Simulation summary

PBEsol predicts that Ba2ZrSnO6 in P4/mmm (-2% [110] uniaxial strain) has a cell volume per atom of 14.1 Å3/atom.
rev-vdW-DF2 predicts that ScBN2 in P3m1 has a cell volume per atom of 9.3 Å3/atom.
optB86b-vdW predicts that ordered W0.25Mo0.75Te2 in P-6m2 has a cell volume per atom of 25.3 Å3/atom.
MACE-MPA-0 (machine-learned potential) gives K2TaNbO6 in Pmm2 a cell volume per atom of 13.4 Å3/atom.
SevenNet-l3i5 (machine-learned potential) predicts that B2 RuAl has a cell volume per atom of 13.6 Å3/atom. Measurements on RuAl (Pm-3m) find a volume of 13.39 Å³/atom (diffraction).
SevenNet-l3i5 (machine-learned potential) gives Co5Pd3 in Pm a cell volume per atom of 12.8 Å3/atom.
PBE predicts that V4CP2 in P-62m (-3% uniaxial strain along [11-20]) has a cell volume per atom of 11.7 Å3/atom.
GFN1-xTB (tight binding) gives NbWMo2S8 in P-6m2 (remark: doubtful: it relaxed to a cell whose proportions differ from the given one's by over 8%) a cell volume per atom of 17.2 Å3/atom.
r2SCAN gives SbGa3AlP5 in R3m a cell volume per atom of 22.1 Å3/atom.
LDA predicts that PbZrNAs in P3m1 has a cell volume per atom of 21.2 Å3/atom.
MACE-MPA-0 (machine-learned potential) gives BaAl2ZrO6 in P4/mmm a cell volume per atom of 10.9 Å3/atom.
revTPSS predicts that ZB InAs has a cell volume per atom of 28.6 Å3/atom. Experimentally, it has a volume of 27.79 Å³/atom (diffraction).
PBE predicts that RbScHf2O6 in Amm2 has a cell volume per atom of 14.2 Å3/atom.
MACE-MPA-0 (machine-learned potential) gives TaNbO5 in Pm (-2.25% [100] uniaxial strain) a cell volume per atom of 14.2 Å3/atom.
MEAM (force field) gives MnNi3 in P4/mmm (+1.6% [001] uniaxial strain) a cell volume per atom of 11.3 Å3/atom. Measurements on unstrained MnNi3 (Pm-3m) find a volume of 11.60 Å³/atom (diffraction).
AM05 predicts that K2ClBr in R-3m (+1% biaxial strain in the (0001) plane) has a cell volume per atom of 34.7 Å3/atom.
PET-OMat-S (machine-learned potential) gives AuIn2 in Fm-3m a cell volume per atom of 24.5 Å3/atom. In the lab, AuIn2 (Fm-3m) shows a volume of 22.91 Å³/atom (diffraction).
PBEsol gives CaTaFe4 in F-43m a cell volume per atom of 13.6 Å3/atom.
PET-MAD-S 1.6+D3(BJ) (machine-learned potential) gives Li2LaBiS4 in C2/m a cell volume per atom of 21.7 Å3/atom.
SevenNet-l3i5 (machine-learned potential) predicts that Cu2CdZnO4 in P4/mmm has a cell volume per atom of 10.8 Å3/atom.
PBEsol predicts that ThAu in Cmcm (biaxially strained by +0.5% in the (001) plane) has a cell volume per atom of 25.2 Å3/atom.
MACE-MPA-0 (machine-learned potential) gives zinc blende Si0.5Ge0.5 in F-43m a cell volume per atom of 21.7 Å3/atom.
PBE+D3(BJ) predicts that α-HfNBr has a cell volume per atom of 21.0 Å3/atom. Experimentally, HfNBr (Pmmn) has a volume of 21.12 Å³/atom (diffraction).
PBE predicts that AgCd2FeTe4 in Cm (biaxially strained by +3% in the (001) plane) has a cell volume per atom of 33.7 Å3/atom.